{"formula": "YNaSe2", "sg": "R-3m, rhombohedral", "xc": "PW91", "calculated E_gap [eV]": 1.81}
{"formula": "ordered CsI0.25Cl0.75", "sg": "Im-3m, cubic", "xc": "HSE06", "calculated E_gap [eV]": 5.68}
{"formula": "alpha-Ti", "case": "at 6 GPa", "xc": "PBEsol", "calculated E_gap [eV]": 0.00, "expt.": "Ti (P63/mmc) at ambient pressure: band gap 0 eV (a metal, no gap)"}
{"formula": "NbTiN2", "sg": "P-3m1, trigonal", "xc": "LDA", "calculated E_gap [eV]": 0.00}
{"formula": "MgO", "sg": "Fm-3m, cubic", "case": "under biaxial strain of -1% in the (111) plane", "xc": "HSE06@PBE", "calculated E_gap [eV]": 6.66, "expt.": "unstrained MgO (rock-salt, Fm-3m): band gap 8.0 eV (approximate value)"}
{"formula": "rock-salt CaSe", "case": "[001] axis strained uniaxially by +2.25%", "xc": "GLLB-SC", "calculated E_gap [eV]": 4.04, "expt.": "unstrained CaSe (NaCl type, Fm-3m): band gap 3.85 eV (single crystal, 2 K, indirect, X conduction band to Gamma valence band)"}
{"formula": "K3AuO", "sg": "Pm-3m", "xc": "PBE+D3(BJ)", "calculated E_gap [eV]": 0.46}
{"formula": "WTaN2", "sg": "P3m1", "case": "on the lattice of WMoN2", "xc": "PBE", "calculated E_gap [eV]": 0.00}
{"formula": "zinc-blende AlP", "xc": "GW (G0W0 from PBE)", "calculated E_gap [eV]": 2.36, "expt.": "band gap 2.45 eV (300 K)"}
{"formula": "ScAl3N4", "sg": "P3m1", "case": "on the lattice of GaAl3N4", "xc": "GW (G0W0 from PBE)", "calculated E_gap [eV]": 4.43}
{"formula": "2H-NbLiS2", "xc": "HSE06", "calculated E_gap [eV]": 1.15}
{"formula": "zinc-blende CdSe", "case": "under biaxial strain of +0.8% in the (001) plane", "xc": "PBE", "calculated E_gap [eV]": 0.55, "expt.": "unstrained CdSe (sphalerite, F-43m): band gap 1.7 eV (300 K, direct)"}
{"formula": "InZrN2", "sg": "P4/nmm, tetragonal", "case": "superlattice period 2 + 2", "xc": "PBEsol", "calculated E_gap [eV]": 0.00}
{"formula": "Li", "sg": "Fm-3m, cubic", "xc": "WC", "calculated E_gap [eV]": 0.00, "expt.": "Li (bcc, Im-3m): band gap 0 eV (a metal, no gap)"}
{"formula": "YKS2", "sg": "R-3m, rhombohedral", "xc": "HSE06@PBE", "calculated E_gap [eV]": 3.37, "expt.": "YKS2 (R-3m): band gap 4.01 eV (doped, band edge in photoluminescence excitation)"}
{"formula": "stishovite (SiO2)", "sg": "P4_2/mnm, tetragonal", "case": "at 8 GPa", "xc": "GW (G0W0 from PBEsol)", "calculated E_gap [eV]": 8.72, "expt.": "SiO2 (P42/mnm) at ambient pressure: optical gap 8.75 eV (single crystal, 290 K, optical absorption threshold)"}